DFT results

When PbTe (Fm-3m) is measured, the volume is 33.73 Å³/atom (diffraction). altaite (PbTe) was studied in PBE, where its cell volume per atom equals 35 Å^3/atom. NdFe10Si2 (Immm) was studied in PBE, where its cell volume per atom equals 13 Å^3/atom. Within r2SCAN+D3(BJ), K2CdF2Cl2 (P4/mmm, no. 123) is found to have a theoretical Eg of 4.1 eV. CsKCr4As4 (C2/m, no. 12) was studied in PET-OMat-S (machine-learned potential), where its formation enthalpy equals -0.2 eV atom⁻¹. Ga2AlAs2Sb (P3m1, no. 156) was studied in r²SCAN, where its bulk modulus B0 equals 66 GPa. Within PET-MAD-S 1.6 (machine-learned potential), SrHfRu4Si4 (C2/m, no. 12) (+1.6% isotropic strain within the (010) plane) is found to have a strain energy of 6.033 meV atom⁻¹ and a mean in-plane normal stress in the tension-positive convention of 3.543 GPa. Within PBE, a two-dimensional crystal of Sb2Te3 (uniaxial ε = +1.6% along the shortest lattice translation) is found to have an IP of 5.0 eV. L12 Au3Cu (+1% [001] uniaxial strain) was studied in PET-OMAD-S (machine-learned potential), where its strain energy equals 0.353 meV atom⁻¹ and its uniaxial stress (tension positive) equals 0.723 GPa. Within optB88-vdW, LiAu2 (P-3m1, no. 164) is found to have a cell volume per atom of 16 Å^3/atom. In the lab, Ni2Si (P63/mmc) shows a density of 7.88 g/cm³ (θ, hexagonal, X-ray) and a = 3.797, c = 4.898 Å (NiAs type). Within PBEsol, theta-Ni2Si (P63/mmc) is found to have a crystal density of 7.580 g/cm3, an average nearest-neighbor distance of 2.309 Å, a lattice parameter along the a axis of 3.870 Å, a lattice parameter c of 4.914 Å and a d_avg (Ni site to first-shell neighbours) of 2.497 Å. Al4PAs3 (Amm2, no. 38) (+1.8% shear deformation between [001] and [010]) was studied in HSE06@PBE, where its theoretical Eg (direct) equals 2.018 eV. Pb3HgMgTe5 (R3m, no. 160) (+2.4% [0001] uniaxial strain) was studied in PET-OMat-S (machine-learned potential), where its strain energy equals 2.385 meV atom⁻¹ and its uniaxial stress (tension positive) equals 1.072 GPa.